Calculated properties

mBEEF predicts that orthorhombic TiCo (space group Cmcm, no. 63) (remark: doubtful: it includes the strain energy of another functional's geometry) has a ΔHf of -0.41 eV atom⁻¹. Experimentally, TiCo (Pm-3m) has a formation enthalpy of -82.6 kJ/mol, or -0.428 eV/atom (298 K, direct synthesis calorimetry). vdW-DF3-opt2 predicts that monoclinic InSb₃STe₅ (space group Cm, no. 8) (remark: doubtful: it includes the strain energy of another functional's geometry) has a ΔHf of -0.19 eV atom⁻¹. SG4 predicts that Mg2TiCuZn2CdSi2 (space group Amm2) has a ΔHf of -0.18 eV atom⁻¹. DFT-r2SCAN gives monoclinic Al₂TaNbO₈ (space group Cm, no. 8) a ΔHf of -3.20 eV atom⁻¹. BLYP predicts that AlB2-type tantalum diboride (remark: doubtful: it includes the strain energy of another functional's geometry) has a ΔHf of -0.46 eV atom⁻¹. In the lab, it shows a formation enthalpy of -52 kcal/mol (hexagonal). DFT-r2SCAN gives orthorhombic SrMg₂In₆ (space group Immm, no. 71) a ΔHf of -0.24 eV atom⁻¹. PET-OMat-S (machine-learned potential) predicts that orthorhombic Pd₃In₂As (space group Cmc2₁, no. 36) has a ΔHf of -0.45 eV atom⁻¹. DFT-PBEsol predicts that Mn3FePt2Al6 (space group I4mm) has a ΔHf of -0.50 eV atom⁻¹. DFT-HSE06 gives Ni10AlGaAs2 (space group I4/mmm) (remark: doubtful: it includes the strain energy of another functional's geometry) a ΔHf of -0.38 eV atom⁻¹. DFT (LDA) gives tetragonal SrPd₂P₄ (space group I4/mmm, no. 139) (remark: doubtful: it includes the strain energy of another functional's geometry) a ΔHf of -0.68 eV atom⁻¹. r2SCAN+rVV10 predicts that monoclinic titanium triselenide (space group P2₁/m, no. 11) (remark: doubtful: it includes the strain energy of another functional's geometry) has a ΔHf of -0.96 eV atom⁻¹. OFR2 gives monoclinic Au₃Ag₄In₂ (space group C2/m, no. 12) (remark: doubtful: it includes the strain energy of another functional's geometry) a ΔHf of -0.12 eV atom⁻¹. DFT-PBEsol predicts that In4GaP4Sb (space group Imm2) has a ΔHf of -0.17 eV atom⁻¹. MACE-MPA-0 (machine-learned potential) gives hexagonal Nb₄CuGaC₂ (space group P-6m2, no. 187) a ΔHf of -0.38 eV atom⁻¹. DFT-HSE06 predicts that cubic Hf₄Zr₄MoW₃Ir₄ (space group P-43m, no. 215) has a ΔHf of -0.48 eV atom⁻¹. DFT-HSE06 predicts that SrMgGe (space group Pnma) (remark: doubtful: it includes the strain energy of another functional's geometry) has a ΔHf of -0.59 eV atom⁻¹. r2SCAN+SOC gives orthorhombic ZrNb₂C₂ (space group Immm, no. 71) a ΔHf of -0.79 eV atom⁻¹. PET-OMAD-S (machine-learned potential) predicts that orthorhombic MgHf₂In₃ (space group Cmmm, no. 65) has a ΔHf of -0.21 eV atom⁻¹. DFT-r2SCAN predicts that Sc5Al3Ir4Co2Ni2 (space group Pm) has a ΔHf of -0.82 eV atom⁻¹. SevenNet-l3i5+D3(BJ) (machine-learned potential) gives Y4Zr3O12 (space group P-1) a ΔHf of -3.56 eV atom⁻¹. rVV10 gives hexagonal ThNiAl (space group P-62m, no. 189) (remark: doubtful: it includes the strain energy of another functional's geometry) a ΔHf of -0.60 eV atom⁻¹. DFT (LDA) gives hexagonal RhSn (space group P6₃/mmc, no. 194) (remark: doubtful: it includes the strain energy of another functional's geometry) a ΔHf of -0.47 eV atom⁻¹. rVV10 predicts that a nanosheet of monoclinic FeCoTe₄ (space group P2/m, no. 10) (1-layer) has a ΔHf of 0.08 eV atom⁻¹. SevenNet-l3i5 (machine-learned potential) predicts that monoclinic Ir₇NiSn₃Ge (space group Cm, no. 8) has a ΔHf of -0.05 eV atom⁻¹. PET-MAD-S 1.6 (machine-learned potential) gives orthorhombic Fr₈Pd₄SbAs₃ (space group Imm2, no. 44) a ΔHf of -0.43 eV atom⁻¹. DFT-PBEsol gives monoclinic Al₈AsP₃Sb₄ (space group C2, no. 5) a ΔHf of -0.30 eV atom⁻¹. DFT-r2SCAN predicts that cubic TiIrCo₄ (space group F-43m, no. 216) (remark: doubtful) has a ΔHf of -0.27 eV atom⁻¹. DFT-PBEsol gives tetragonal HfNbAu (space group P4/nmm, no. 129) a ΔHf of -0.38 eV atom⁻¹. DFT-PBEsol gives rhombohedral Sn₃Ge₄C (space group R3m, no. 160) a ΔHf of 0.36 eV atom⁻¹. DFT-HSE06 predicts that tetragonal MoRh₈ (space group I4/mmm, no. 139) (remark: doubtful: it includes the strain energy of another functional's geometry) has a ΔHf of -0.18 eV atom⁻¹. optB88-vdW predicts that Mg4N2HF (space group Imma) (remark: doubtful: it includes the strain energy of another functional's geometry) has a ΔHf of -1.47 eV atom⁻¹. DFT-HSE06 gives orthorhombic ScAu₂Si (space group Cmcm, no. 63) (remark: doubtful: it includes the strain energy of another functional's geometry) a ΔHf of -0.60 eV atom⁻¹.